Computed values

PBEsol run on Ag₄SbSn (space group P4/mmm, tetragonal) finished: cell volume per atom = 19.5 Å³/atom
r2SCAN+D3(BJ) run on yttrium digermanate (space group C2/m, monoclinic) finished: cell volume per atom = 14.0 Å³/atom; vs experiment: Y2Ge2O7 (P43212): volume 13.01 Å³/atom (295 K, diffraction)
r2SCAN run on Cd₃S₂Te₂Zn (space group R3m, rhombohedral) finished: cell volume per atom = 28.4 Å³/atom
r2SCAN run on InRuSc₂ (space group P4/mmm, tetragonal), under 1 GPa finished: cell volume per atom = 19.2 Å³/atom; vs experiment: InRuSc2 (P4/mmm) at ambient pressure: volume 19.23 Å³/atom (293 K, diffraction)
OFR2 run on ScSnZr (space group I4mm, tetragonal) (remark: doubtful: it relaxed to a cell whose proportions differ from the given one's by over 8%) finished: cell volume per atom = 22.2 Å³/atom
SevenNet-l3i5 (machine-learned potential) run on GeO₈Se₂Tl₂ (space group R3̄m, rhombohedral) finished: cell volume per atom = 17.3 Å³/atom
PET-MAD-S 1.6 (machine-learned potential) run on Al₂B₂La (space group P3̄m1, trigonal) finished: cell volume per atom = 16.3 Å³/atom
LAK run on Ge₂Ir (space group P6/mmm, hexagonal) finished: cell volume per atom = 16.6 Å³/atom
PET-OMat-S (machine-learned potential) run on InIrMgZr (space group F4̄3m, cubic) finished: cell volume per atom = 18.2 Å³/atom
PBEsol run on Ge₂MoNb (space group P3m1, trigonal) finished: cell volume per atom = 16.0 Å³/atom
r2SCAN+D3(BJ) run on Pd₂Si₂TiZr (space group P4̄m2, tetragonal) finished: cell volume per atom = 17.4 Å³/atom
r2SCAN run on LiNaRb₂S₂ (space group P4̄m2, tetragonal) finished: cell volume per atom = 25.9 Å³/atom
r2SCAN run on AlO₄ScZn (space group R3m, rhombohedral), +1.2% strain applied along the [0001] axis finished: cell volume per atom = 10.9 Å³/atom
PBEsol run on yttrium monoaluminate (space group Imma, orthorhombic), -1% strain applied along the [100] axis finished: cell volume per atom = 10.0 Å³/atom; vs experiment: unstrained YAlO3 (P63/mmc): volume 12.34 Å³/atom (diffraction)
HSE06 run on GaInPSb (space group R3m, rhombohedral), +3.6% strain applied along the [0001] axis finished: cell volume per atom = 28.0 Å³/atom
PET-OMat-S (machine-learned potential) run on Pd2AgAl (space group P4/mmm) finished: cell volume per atom = 15.5 Å³/atom
r2SCAN+D4 run on AlRbS₂ (space group C2/c, monoclinic) finished: cell volume per atom = 27.9 Å³/atom
PBEsol run on Cd₄Ge₃SiSr₄ (space group I4mm, tetragonal) finished: cell volume per atom = 25.3 Å³/atom
OFR2 run on lutetium disilicate (space group Fd3̄m, cubic) finished: cell volume per atom = 9.8 Å³/atom; vs experiment: Lu2Si2O7 (C2/m): volume 12.51 Å³/atom (293 K, diffraction)
r2SCAN run on GeSSeSn (space group Pmmn, orthorhombic), under 1 GPa finished: cell volume per atom = 23.9 Å³/atom
HSE06 run on Ag₂MgSc (space group Fm3̄m, cubic) finished: cell volume per atom = 19.2 Å³/atom
PBEsol run on Al₂Ru₃W (space group P4/mmm, tetragonal), -2% biaxial strain parallel to (100) finished: cell volume per atom = 13.4 Å³/atom
LAK run on Ba3BeN2S (space group P4/mmm) finished: cell volume per atom = 25.1 Å³/atom
HSE06 run on Hf₂Nb₅S₁₂Ta (space group P1, triclinic) finished: cell volume per atom = 21.1 Å³/atom
revPBE0 run on Hf₂O₇Pb₃ (space group I4/mmm, tetragonal) finished: cell volume per atom = 15.1 Å³/atom
r2SCAN+D4 run on 9R-zinc monosulfide finished: cell volume per atom = 19.4 Å³/atom; vs experiment: ZnS (16-layer polytype, P63mc): volume 19.78 Å³/atom (diffraction)
PET-MAD-S 1.6 (machine-learned potential) run on CTa₂Zn (space group R3̄m, rhombohedral) finished: cell volume per atom = 14.0 Å³/atom
PBEsol run on Ag₂MgSnTe₄ (space group P4̄2m, tetragonal) finished: cell volume per atom = 32.6 Å³/atom
B3LYP run on Cd₃Hg₂MgS₆ (space group P3m1, trigonal), +1.6% strain applied along the [112̄0] axis finished: cell volume per atom = 26.5 Å³/atom
LAK run on ZrTa3C4 (space group Cmmm) finished: cell volume per atom = 11.8 Å³/atom
HSEsol run on MgY2HfO6 (space group R-3) finished: cell volume per atom = 12.3 Å³/atom
rev-vdW-DF2 run on aluminum trihydride (space group Immm, orthorhombic) finished: cell volume per atom = 9.1 Å³/atom; vs experiment: AlH3 (Pnnm): volume 9.52 Å³/atom (293 K, diffraction)